Ta4CoSi in I422; r²SCAN; volume per atom: 15.7 Å³ per atom
Hf2TeO6 in Aea2; r²SCAN; volume per atom: 12.4 Å³ per atom
CeScPt4 in F-43m; r²SCAN; volume per atom: 18.4 Å³ per atom
TlBa2LaCu2O7 in Pmm2; r²SCAN; volume per atom: 14.9 Å³ per atom
GaAsO3 in P21; r2SCAN+rVV10; volume per atom: 13.3 Å³ per atom
Na2SnF6 in Fddd; r²SCAN; volume per atom: 13.3 Å³ per atom
4H-BaRhO3 in P63/mmc; r²SCAN; volume per atom: 13.8 Å³ per atom [observed: volume 13.78 Å³/atom (diffraction)]
perovskite PbRuO3 in Pnma; r²SCAN; volume per atom: 12.4 Å³ per atom
SrYAgS3 in C2/m; r2SCAN+rVV10; volume per atom: 23.3 Å³ per atom
SrCa2Bi2 in Pnma; r2SCANh; volume per atom: 36.2 Å³ per atom
CuNi4O5 in Cmcm; r2SCAN+rVV10; volume per atom: 9.1 Å³ per atom
Ca12Ni2Pb3 in I4/mmm; r²SCAN; volume per atom: 30.8 Å³ per atom
NiInF4 in Amm2; r2SCAN+U; volume per atom: 14.6 Å³ per atom
LiSc2Ge2 in P4/mbm; r²SCAN; volume per atom: 18.7 Å³ per atom
Ca4Fe2O7 in C2/m; r2SCAN+U; volume per atom: 12.7 Å³ per atom
EuW2B6 in Immm; PBE; volume per atom: 10.6 Å³ per atom
Bi2NBr2F in Pm; r2SCAN+rVV10; volume per atom: 21.7 Å³ per atom
CsTl4I5 in Cmcm; PBE; volume per atom: 46.2 Å³ per atom
Sr2CdUO6 in P21/c; r²SCAN; volume per atom: 15.0 Å³ per atom
TlBi2 in P63/mmc; r²SCAN; volume per atom: 35.2 Å³ per atom
LiFeO2 in Pnnm; r²SCAN; volume per atom: 8.6 Å³ per atom
YScPd in P-62m; PBE; volume per atom: 23.2 Å³ per atom
KB2C in I4/mmm; r²SCAN; volume per atom: 13.9 Å³ per atom
ErPd2Si in Pnma; r²SCAN; volume per atom: 17.2 Å³ per atom